DFT results

| Formula | Symmetry | Case | experimental value | Theory | Remark | Result |
|---|---|---|---|---|---|---|
| ZrSnS₂Se₂ | P3m1 | - | - | GW (G0W0@LDA) | - | calculated smallest direct gap 1.022 eV |
| SnSiGe₂ | P3m1 | -1.2% uniaxial strain along [11-20] | - | GGA-PBE | - | lattice constant a 4.176 Å; lattice constant c 13.74 Å; density 4.713 g/cm³; mean distance to the nearest neighbour 2.504 Å; shortest distance from Ge to its first shell of neighbours 2.418 Å; longest distance from Ge to its first shell of neighbours 2.682 Å |
| ScAs | Fm-3m | at 16 GPa | - | r2SCAN meta-GGA | - | density of states within about 0.2 eV of the Fermi level 0.113 states/eV per atom |
| Al4PAsSb2 | P3m1 | - | - | GGA-PBEsol | - | lowest optical phonon at the zone centre (negative if imaginary) 38.98 cm⁻¹ |
| SiO2 | P6222 | - | volume = 13.23 Å³/atom (diffraction) | non-SCC DFTB (tight binding) | - | volume 13.0 Å³ per atom |
| LaYCuO₄ | Aem2 | -1.2% biaxial strain in the (010) plane | - | GGA-PBE | - | density of states within about 0.4 eV of the Fermi level 0.167 states/eV per atom; energy relative to the unstrained cell 2.922 meV/atom; mean in-plane stress, positive in tension -2.723 GPa |
| CsCl-type TlI | - | - | volume = 36.99 Å³/atom (diffraction) | PET-OMat-S (machine-learned potential) | - | volume 39.4 Å³ per atom |
| TiMoSi4 | Amm2 | - | - | RPBE | doubtful: it includes the strain energy of another functional's geometry | formation energy -0.29 eV per atom |
| NaCoZr₂F₁₁ | C2/m | +2% uniaxial strain along [010], other dimensions held | - | GGA-PBEsol | - | magnetic moment 0.20 μB per atom |
| Fe₅Ni | R-3m | +1.6% biaxial strain in the (11-20) plane, other dimensions held | - | GGA-PBE | - | magnetic moment 2.31 μB per atom |
| orthorhombic MnAl₆ | - | +0.75% biaxial strain in the (001) plane | - | GGA-PBE | - | longest distance from Al to its first shell of neighbours 3.002 Å; strain normal to the (001) plane -0.525 % |
| YInN₂ | R-3m | - | - | GW (G0W0@PBEsol) | - | calculated band gap 2.37 eV |